Calculated properties

compound & space group & case & experiment & method & result \\
\hline
MAX-phase V$_{2}$GaN & - & (10$\bar{1}$2) surface plane & - & r²SCAN & work function 3.82 eV \\
SiBrCl$_{2}$ & C2/m & - & - & rev-vdW-DF2 & volume 30.5 Å³/atom \\
TiV5 & P-1 & - & - & r²SCAN & shear modulus 56 GPa; Young's modulus 149 GPa \\
Zr$_{4}$WC$_{4}$ & I4/m & - & - & r²SCAN & formation energy -0.76 eV/atom \\
Zr$_{3}$TiPb$_{2}$N$_{2}$ & P3m1 & - & - & PBEsol+DMFT at 600 K with a fixed double counting, paramagnetic & paramagnet's gap by DMFT 0.0 eV; mass enhancement by DMFT 1.10; electronic heat capacity coefficient γ by DMFT, per formula unit 10.3 mJ/(mol K²); largest instantaneous local moment along one axis by DMFT 1.58 μB; paramagnet's largest lasting local moment along one axis by DMFT 0.22 μB \\
Sc$_{2}$TiO$_{5}$ & Cmc2$_{1}$ & - & - & a fit to the RPA's screening (on r²SCAN's bands) & inverse range of the screening 1.39 Å⁻¹ \\
Co$_{21}$Sn$_{2}$B$_{6}$ & Fm$\bar{3}$m & (1 1 0) surface plane & - & r²SCAN & surface energy 2.38 J/m2 \\
NaSr$_{4}$B$_{3}$N$_{6}$ & Im$\bar{3}$m & - & - & HSE & calculated least direct gap 4.00 eV \\
TaGe & Pnma & - & - & r²SCAN & excess of the states just below the Fermi level over those just above -6.1 %; density of states on the side that has fewer 0.60 per eV per atom \\
SiN$_{2}$ & Pa$\bar{3}$ & - & - & r²SCAN & density 4.26 g/cm³; energy above competing phases 375 meV/atom; cohesive energy 5.37 eV/atom \\
Sr$_{4}$HfO$_{6}$ & R$\bar{3}$c & - & - & r²SCAN & bulk modulus 97 GPa \\
CeCu2Si2 & I4/mmm & - & volume 16.59 Å³/atom (198 K, diffraction) & r²SCAN & volume 16.4 Å³/atom \\
lithium niobate-type magnesium metatitanate & - & - & - & r²SCAN & net magnetic moment 0.00 μB/atom \\
AgIn$_{3}$Sb$_{2}$Te$_{2}$ & P$\bar{4}$m2 & - & - & r²SCAN+rVV10 & net magnetic moment 0.00 μB/atom \\
Ti$_{3}$Ir$_{3}$Al$_{2}$ & R3m & - & - & GGA-PBEsol & largest atomic moment 1.17 μB; magnetisation 0.00 T; size of the spin polarisation at Fermi level 0.00 %; lead of parallel spins over the best other order -26 meV per magnetic atom \\
MnFeAl & P$\bar{3}$m1 & nonmagnetic calculation & - & r²SCAN & calculated band gap 0.00 eV \\
Ti6GeN & R-3m & (21-31) surface & - & r²SCAN & surface energy 2.30 J/m2 \\
Sr3Rh2O7 & I4/mmm & - & - & r²SCAN & volume 13.1 Å³/atom \\
ordered Na$_{0.5}$Li$_{0.5}$VO$_{3}$ & C2/c & - & - & HSE & calculated least direct gap 4.79 eV \\
DyNiGa & Pnma & - & - & r²SCAN & formation energy -0.68 eV/atom \\
V$_{6}$O$_{11}$ & P$\bar{1}$ & - & - & HSE & calculated band gap 1.17 eV \\
ordered Mg$_{0.25}$Zn$_{0.75}$O & Pm$\bar{3}$m & - & - & AFQMC on the volume (with the RPA's size correction) & volume by AFQMC 9.69 Å³ per atom; correction by AFQMC to the volume 0.7 %; bulk modulus by AFQMC 141 GPa \\
Rb$_{2}$Sr$_{3}$I$_{8}$ & C2/m & - & - & r²SCAN & shear modulus 3 GPa; Young's modulus 9 GPa \\
Y$_{3}$VO$_{6}$ & Cmc2$_{1}$ & - & - & r²SCAN+U & bulk modulus 145 GPa \\
ZrSnO$_{4}$ & P2/c & - & - & r²SCAN & volume 12.2 Å³/atom \\
monoclinic NiP2 & C2/c & (100) surface, no spin & - & r²SCAN & work function 5.02 eV \\
La3Nb2N6 & I4/mmm & - & - & HSE & bulk modulus in HSE06 168 GPa; shear modulus in HSE06 84 GPa; Young's modulus in HSE06 215 GPa \\
MgFePt$_{6}$ & Fm$\bar{3}$m & - & - & r²SCAN & volume 14.9 Å³/atom \\
Ba2AlCr2F11 & P32 & - & - & r²SCAN+U & density 4.55 g/cm³; energy above competing phases 31 meV/atom \\
antifluorite disodium oxide & - & - & bulk modulus 55.6 GPa (synchrotron powder X-ray diffraction in a diamond anvil cell) & r²SCAN & bulk modulus 53 GPa \\
Tb$_{2}$Dy$_{3}$S$_{6}$ & C2/m & - & - & r²SCAN & density 6.61 g/cm³; energy above competing phases -1 meV/atom; states at Fermi level 0.35 per eV per atom \\
orthorhombic yttrium trifluoride & - & - & - & r²SCAN & bulk modulus 123 GPa \\